Computed values

ZrO2 in P42/nmc | RPBE (remark: doubtful: it includes the strain energy of another functional's geometry) | E_form: -3.1 eV/atom; vs experimental value: ZrO2 (phase not stated): formation enthalpy = -1101 kJ/mol (298 K)
NdFeSn4 in I4/mcm | GGA-PBE | E_form: -0.2 eV/atom
GeWO5 in Amm2 | GGA-PBE | E_form: -1.7 eV/atom
Cr4Co2B in Fd-3m, No. 227 | GGA-PBE | E_form: 0.1 eV/atom
rutile HfO2 in P42/mnm | r²SCAN (remark: doubtful: it includes the strain energy of another functional's geometry) | E_form: -3.9 eV/atom; vs experimental value: HfO2 (P21/c): formation enthalpy = -1145 kJ/mol (298 K, Barin thermochemical tables)
D022 HfAl3 in I4/mmm, No. 139 | PET-MAD-S 1.6 (machine-learned potential) | E_form: -0.4 eV/atom
PbSi2N4 in Cc, No. 9 | PET-OMAD-S (machine-learned potential) | E_form: -0.3 eV/atom
Cu2InGaO4 in P-3m1, No. 164 | GGA-PBE | E_form: -1.2 eV/atom
TaMo3S8 in P-6m2, No. 187 | LDA (remark: doubtful: it includes the strain energy of another functional's geometry) | E_form: -1.2 eV/atom
LaNdO3 in P3m1, No. 156 | GGA-PBE | E_form: -3.4 eV/atom
HfZr2Ga in Fm-3m, No. 225 | r²SCAN+rVV10 (remark: doubtful: it includes the strain energy of another functional's geometry) | E_form: -0.1 eV/atom
AgIn2S4 in I4/mmm, No. 139 | PBE+D3 (remark: doubtful: it includes the strain energy of another functional's geometry) | E_form: 0.0 eV/atom
InGaPAs in R3m, No. 160 | PET-OMat-S (machine-learned potential) | E_form: -0.3 eV/atom
Sn2CGe in P3m1, No. 156 | LDA+SOC (remark: doubtful: it includes the strain energy of another functional's geometry) | E_form: 0.7 eV/atom
TaTi2C3 in P-6m2, No. 187 | r²SCAN (remark: doubtful: it includes the strain energy of another functional's geometry) | E_form: -0.8 eV/atom
Sc2AlAs3 in Immm, No. 71 | GGA-PBE | E_form: -0.9 eV/atom